{"formula": "NiBi6Br", "sg": "Cm", "xc": "r²SCAN+rVV10", "formation energy per atom [eV/atom]": -0.09}
{"formula": "YNiH3", "sg": "Pm-3m", "xc": "r2SCAN meta-GGA", "r2SCAN resistivity of a square wire of width 8 nm at 300 K [μΩ-cm]": 105.2}
{"formula": "PbC4O4", "sg": "C2/m", "xc": "DD-r²SCANH with spin-orbit coupling", "computed Eg [eV]": 3.65}
{"formula": "La5Mg", "sg": "R32", "xc": "r2SCAN meta-GGA", "density [g cm⁻³]": 5.72, "E_hull (compound itself excluded from the hull) [meV atom⁻¹]": 7, "density of states at the Fermi level [per eV per atom]": 1.13}
{"formula": "Li2PdP2", "sg": "I41/amd", "xc": "DFT (PBEsol)", "density [g cm⁻³]": 4.40, "density of states at the Fermi level [per eV per atom]": 0.20}
{"formula": "LuGaF6", "sg": "R-3", "xc": "r2SCAN meta-GGA", "computed direct band gap [eV]": 6.79}
{"formula": "Cd2ZnTeO6", "sg": "I41/acd", "xc": "r²SCAN+rVV10", "formation energy per atom [eV/atom]": -1.39}
{"formula": "double perovskite La2MgSnO6", "xc": "r2SCAN meta-GGA", "magnetization M [μ_B/atom]": 0.00}
{"formula": "Ni3HgBiS2", "sg": "R-3m", "xc": "DFT (PBEsol)", "300 K nanowire resistivity for a square cross section 8 nm on a side [μΩ-cm]": 41.8}
{"formula": "alpha-Na3AlH6", "xc": "r²SCAN+rVV10", "formation energy per atom [eV/atom]": -0.28, "measured": "formation enthalpy -238 kJ/mol"}
{"formula": "SrB2C2", "sg": "I4/mcm", "xc": "r2SCAN meta-GGA", "magnetization M [μ_B/atom]": 0.00}
{"formula": "GeSi", "sg": "P63mc", "xc": "HSE06 hybrid DFT", "computed direct band gap [eV]": 1.29, "density [g cm⁻³]": 3.91, "E_hull (compound itself excluded from the hull) [meV atom⁻¹]": 24}
{"formula": "Mo4P3Se", "sg": "P-6m2", "xc": "r2SCAN meta-GGA", "density [g cm⁻³]": 7.70, "E_hull (compound itself excluded from the hull) [meV atom⁻¹]": 140, "cohesion energy [eV/atom]": 4.93, "density of states at the Fermi level [per eV per atom]": 0.35}
{"formula": "LiLaSn", "sg": "F-43m", "xc": "r2SCAN meta-GGA", "density [g cm⁻³]": 4.49, "cohesion energy [eV/atom]": 3.53}
{"formula": "RbVMoO6", "sg": "Cc", "xc": "r2SCAN meta-GGA", "density [g cm⁻³]": 4.19, "E_hull (compound itself excluded from the hull) [meV atom⁻¹]": 12, "cohesion energy [eV/atom]": 5.46}
{"formula": "Fe2CoRh", "sg": "Fm-3m", "xc": "r2SCAN meta-GGA", "density [g cm⁻³]": 9.06, "E_hull (compound itself excluded from the hull) [meV atom⁻¹]": 33, "cohesion energy [eV/atom]": 5.07, "density of states at the Fermi level [per eV per atom]": 0.63}
{"formula": "K2SiP2", "sg": "Ibam", "xc": "r²SCAN+rVV10", "density [g cm⁻³]": 2.10, "E_hull (compound itself excluded from the hull) [meV atom⁻¹]": -104, "cohesion energy [eV/atom]": 3.36}
{"formula": "K2Hf3Se6", "sg": "C2/m", "xc": "r²SCAN+rVV10, for the best-conducting or the mean polarisation", "photon energy at which the interband ε2 reaches 1 for the best-conducting or the mean polarization [eV]": 2.18, "energy ħω_pl of the lowest plasma resonance (highest-conductivity or mean polarisation) [eV]": 1.46}
{"formula": "CdAsP", "sg": "I212121", "xc": "HSE06 hybrid DFT", "computed Eg [eV]": 1.15}
{"formula": "Na2(NO2)(NO3)", "sg": "P1", "xc": "r²SCAN, of the electrons alone", "optical index n": 1.475, "n_max − n_min": 0.234}
{"formula": "HoBeSiH", "sg": "P4/nmm", "xc": "r2SCAN meta-GGA", "remark": "4f moments left out", "magnetization M [μ_B/atom]": 0.00}
{"formula": "PdBr2", "sg": "P21/c", "case": "gap: HSE06, wavelength: 589, thickness: 500", "xc": "an independent-particle absorption spectrum (r²SCAN, shifted to HSE06's gap)", "computed optical absorption edge minus bandgap [eV]": 0.05, "spread in the absorption edge across light polarizations [eV]": 0.20, "α at λ = 589 nm [per μm]": 4.75, "theoretical maximum solar cell efficiency for a film 500 nm thick [%]": 20.2, "index of refraction at 589 nm": 5.46, "Δn at 589 nm": 3.325}
{"formula": "NaScH4", "sg": "P4/mmm", "xc": "r²SCAN+rVV10", "magnetization M [μ_B/atom]": 0.00}
{"formula": "YNiO3", "sg": "R-3", "xc": "r²SCAN+U", "largest atom-resolved magnetic moment [μ_B]": 1.47, "μ_0M_s [T]": 0.22, "E(lowest non-FM order) − E(FM) [meV per magnetic atom]": 27, "measured": "YNiO3 (monoclinic distorted perovskite, insulating state, P21/c): ordered moment 0.7 μB (powder, for Ni)"}